GeSiTe (Cmcm)
functional: r²SCAN+D4
net magnetic moment μ: 0.0 Bohr magnetons per atom

Ag3Cu8AuO6 (C2/m), temperature: 300
functional: r²SCAN+U
c-axis lattice thermal conductivity at 300 K from the Boltzmann transport equation with r2SCAN+U: 1.48 W/mK

Gd2Ni2O7 (Fd-3m)
functional: r2SCAN meta-GGA
remark: the magnetic order is undecided
net magnetic moment μ: 0.0 Bohr magnetons per atom

Ca2MgPd2 (Immm), (011) surface
functional: r2SCAN meta-GGA
E_vac − EF: 3.0 eV

MAX-phase Ti2GaN
functional: r2SCAN meta-GGA
ΔHf: -1.3 eV atom⁻¹

BiSb3Te6 (R3m)
functional: r²SCAN+rVV10
theoretical band-gap energy: 0.4 eV
experiment: BiSb3Te6 (alloy, R-3m): band gap = 0.17 eV (FTIR absorption edge)

BiTa3S6 (R-3c)
functional: HSE06 hybrid DFT
theoretical direct gap Eg^dir: 0.18 eV
density ρ: 7.65 g/cm³

Rb2KAg9Au6 (Cmmm)
functional: r2SCAN meta-GGA
B0: 67 GPa

La4Ti3O12 (R-3)
functional: r2SCAN meta-GGA
proportion of the positive part of the thermal expansion coefficient α at 300 K cancelled by phonons with Grüneisen parameter γ < 0, from the r2SCAN functional: 0.00 %
r2SCAN full-QHA average linear CTE at 300 K: 11.2 10⁻⁶/K

TiNb2C3 (I41/amd)
functional: isotropic Eliashberg theory in r²SCAN
superconducting critical temperature Tc (isotropic Migdal–Eliashberg, r2SCAN, with any spin–orbit coupling correction): 6.9 K

Ti3Fe4SiTe2 (P3m1)
functional: r²SCAN+rVV10
net magnetic moment μ: 0.0 Bohr magnetons per atom

K3BaBi4O12 (Im-3m)
functional: r²SCAN+rVV10
net magnetic moment μ: 0.0 Bohr magnetons per atom